First-principles data

crystal; symmetry; theory; average volume per atom [Å^3/atom]; experimental value
Al2 Zn1 Zr3; P4/mmm, No. 123; AM05; 18; -
2H-SiC; P6_3mc, No. 186; r2SCAN-L; 10; volume = 10.34 Å³/atom (diffraction)